Q: What does PBEsol give for 4H-ZnS (P63mc) (remark: without LO-TO splitting)?
A: The maximum zone-center phonon frequency (no LO-TO splitting) is 337 cm⁻¹.
Experimentally, ZnS (F-43m) has a highest zone-centre phonon of 277.5 cm⁻¹ (16 K, Raman scattering).

Task: estimate the PET-OMat-S (machine-learned potential) result for Ge2STe (Pm) (-1.6% biaxial strain in the (001) plane) (remark: without LO-TO splitting).
Answer: maximum zone-center phonon frequency (no LO-TO splitting) 246 cm⁻¹

Q: What does PBEsol give for Zn₄S₂SeTe (#25) (-3% biaxial strain in the (010) plane, other dimensions held) (remark: without LO-TO splitting)?
A: The maximum zone-center phonon frequency (no LO-TO splitting) is 328 cm⁻¹.

Q: What does SevenNet-l3i5 (machine-learned potential) give for PbAl₂ZrO₆ (#164) (remark: without LO-TO splitting)?
A: The maximum zone-center phonon frequency (no LO-TO splitting) is 802 cm⁻¹.

Q: What does r2SCAN give for Si₂GeN₄ (#1) (-0.5% uniaxial strain along [010]) (remark: without LO-TO splitting)?
A: The maximum zone-center phonon frequency (no LO-TO splitting) is 1024 cm⁻¹.

Q: What does MACE-MPA-0 (machine-learned potential) give for CaZrO₂Se (#123) (remark: without LO-TO splitting)?
A: The maximum zone-center phonon frequency (no LO-TO splitting) is 423 cm⁻¹.

Q: What does PBE give for TeN₂ (#194) (on the lattice of WN2) (remark: without LO-TO splitting)?
A: The maximum zone-center phonon frequency (no LO-TO splitting) is 1505 cm⁻¹.

Task: estimate the PBE+D3(BJ) result for KBiO₃ (#167) (remark: without LO-TO splitting).
Answer: maximum zone-center phonon frequency (no LO-TO splitting) 587 cm⁻¹

Task: estimate the PET-MAD-S 1.6 (machine-learned potential) result for a sheet of SiSSe (remark: without LO-TO splitting).
Answer: maximum zone-center phonon frequency (no LO-TO splitting) 526 cm⁻¹

Q: What does r2SCAN give for zinc blende HgSe (-0.75% biaxial strain in the (001) plane) (remark: without LO-TO splitting)?
A: The maximum zone-center phonon frequency (no LO-TO splitting) is 119 cm⁻¹.
In the lab, unstrained HgSe (F-43m) shows a highest zone-centre phonon of 133 cm⁻¹ (90 K, Raman scattering).

Q: What does LDA give for ordered CdSe₀.₅Te₀.₅ (#160) (remark: without LO-TO splitting)?
A: The maximum zone-center phonon frequency (no LO-TO splitting) is 184 cm⁻¹.

Q: What does PBE give for zinc-blende AlP (F-43m) (remark: without LO-TO splitting)?
A: The maximum zone-center phonon frequency (no LO-TO splitting) is 428 cm⁻¹.
Experiment gives it a zone-centre TO phonon of 439.4 cm⁻¹ (zincblende, single crystal).

Q: What does GFN1-xTB (tight binding) give for InAl₂BAs₄ (#160) (remark: without LO-TO splitting)?
A: The maximum zone-center phonon frequency (no LO-TO splitting) is 598 cm⁻¹.

Task: estimate the rigid-ion Morse (force field) result for Mg₂ZrSnO₆ (#225) (remark: without LO-TO splitting).
Answer: maximum zone-center phonon frequency (no LO-TO splitting) 1008 cm⁻¹

Q: What does MACE-MPA-0 (machine-learned potential) give for SrMnPbBi (#139) (remark: not the ground state; without LO-TO splitting)?
A: The maximum zone-center phonon frequency (no LO-TO splitting) is 152 cm⁻¹.

Q: What does PET-OMat-S (machine-learned potential) give for Y₂Lu₅GaN₈ (#123) (remark: without LO-TO splitting)?
A: The maximum zone-center phonon frequency (no LO-TO splitting) is 564 cm⁻¹.